DFT results

Calculations on orthorhombic FeWB4 (Immm, no. 71) with DFT-r2SCAN (remark: doubtful; without LO-TO splitting) yield a top optical phonon of 878 cm⁻¹.

With DFT-PBEsol, we obtain for monoclinic ordered Ga0.4Al0.6As (Cm, no. 8) (remark: doubtful) a static permittivity of 13.0.

With SCAN, we obtain for AlBP2 (Pmc21) (remark: doubtful: it includes the strain energy of another functional's geometry) an energy of mixing from BP and AlP in the P63mc structure of 225.4 meV/atom.

With SevenNet-l3i5 (machine-learned potential), we obtain for hexagonal Co2Mn3O8 (P63mc, no. 186) (remark: not the ground state) a bulk modulus of 120 GPa.

With PET-OMAD-S (machine-learned potential), we obtain for tetragonal HfTi2Ru3 (P4/mmm, no. 123) an energy of formation of -0.73 eV per atom.

With HSE06+D3(BJ), we obtain for rhombohedral GaS (R3m, no. 160) a calculated smallest direct gap of 2.782 eV. When GaS (phase not stated) is measured, the smallest direct gap is 3.05 eV (single crystal, 77 K).

Calculations on hexagonal ZrSiC2 (P63mc, no. 186) with PET-OMat-S (machine-learned potential) yield a volume of 13.6 Å³ per atom.

Calculations on tetragonal ordered Ba0.5Sr0.5WO4 (I-4m2, no. 119) with LDA+U yield a shear modulus (Hill average) of 18.33 GPa, a Young's modulus (Hill average) of 50.60 GPa, an elastic constant C11 of 130.4 GPa, an elastic constant C12 of 29.28 GPa, an elastic constant C13 of 40.54 GPa and an elastic constant C33 of 158.0 GPa.

Calculations on Lu (P63/mmc) (+3% biaxial strain in the (11-20) plane) with PET-OMat-S (machine-learned potential) yield a volume of 30.8 Å³ per atom. In the lab, unstrained Lu (P63/mmc) shows a volume of 29.69 Å³/atom (diffraction).

With DFT (LDA), we obtain for tetragonal ordered BeMg0.5Cd0.5Se2 (I-4, no. 82) a volume of 20.8 Å³ per atom.

With DFT-HSE06, we obtain for orthorhombic In3SbTe2 (Immm, no. 71) (P = 0.5 GPa) a lowest optical phonon at the zone centre (negative if imaginary) of 46.33 cm⁻¹.

Calculations on monoclinic CaIn2Cl4 (C2/m, no. 12) with r²SCAN+rVV10 (remark: without LO-TO splitting) yield a top optical phonon of 254 cm⁻¹.

With PET-OMat-S (machine-learned potential), we obtain for hexagonal Sc3PtGa5 (P-62m, no. 189) a volume of 17.9 Å³ per atom.

With DFT-HSE06, we obtain for tetragonal PtRh2 (I4/mmm, no. 139) a calculated band gap of 0.00 eV.

Calculations on hexagonal WPd3 (P63/mmc, no. 194) with MACE-MPA-0 (machine-learned potential) yield a volume of 15.3 Å³ per atom.

Calculations on HfNb3C4 (Pm-3m) with DFT-HSE06 yield a calculated band gap of 0.00 eV.

Calculations on Rh3Ag (Cmmm) with N12 yield a volume of 14.4 Å³ per atom.

With PET-OMat-S (machine-learned potential), we obtain for XA-type Fe2CoSi (+1.5% (001) biaxial strain, out-of-plane dimension fixed) an energy relative to the unstrained cell of 7.393 meV/atom and a mean in-plane stress, positive in tension of 6.850 GPa.

With rev-vdW-DF2, we obtain for orthorhombic PbSi2CGe2 (Imm2, no. 44) (cell parameters taken from SnSi2CGe2) a density of states within about 0.2 eV of the Fermi level of 0.218 states/eV per atom.

Calculations on tetragonal ScLa2Ga3 (P4/mmm, no. 123) with DFT-r2SCAN yield an elastic constant C33 of 103.5 GPa, an elastic constant C44 of 44.50 GPa, a Poisson's ratio (Hill average) of 0.278, a longitudinal speed of sound in a polycrystal of 4.166 km/s, a transverse speed of sound in a polycrystal of 2.309 km/s and an elastic Debye temperature of 265.7 K.

With SevenNet-0 (machine-learned potential), we obtain for orthorhombic ZrIr2Pt (Cmmm, no. 65) a volume of 16.1 Å³ per atom.

Calculations on AgSbO2 (C2/c) with MACE-MPA-0 (machine-learned potential) (remark: doubtful: it relaxed to a cell whose proportions differ from the given one's by over 8%) yield a shear modulus (Hill average) of 13.04 GPa, a Young's modulus (Hill average) of 33.76 GPa, a Poisson's ratio (Hill average) of 0.295, a longitudinal speed of sound in a polycrystal of 2.797 km/s, a transverse speed of sound in a polycrystal of 1.509 km/s and an elastic Debye temperature of 188.1 K.

With DFT-HSE06, we obtain for tetragonal ordered Nb0.5Ta0.5WMo2 (P4/mmm, no. 123) a density of states within about 0.2 eV of the Fermi level of 0.353 states/eV per atom.

With DFT-PBEsol, we obtain for wurtzite BeO (P63mc, no. 186) (under uniaxial strain of -1% in the [1-100] direction) (remark: without LO-TO splitting) a top optical phonon of 876 cm⁻¹. Experiment gives unstrained BeO (bromellite, P63mc) a highest zone-centre phonon of 1097 cm⁻¹ (Raman).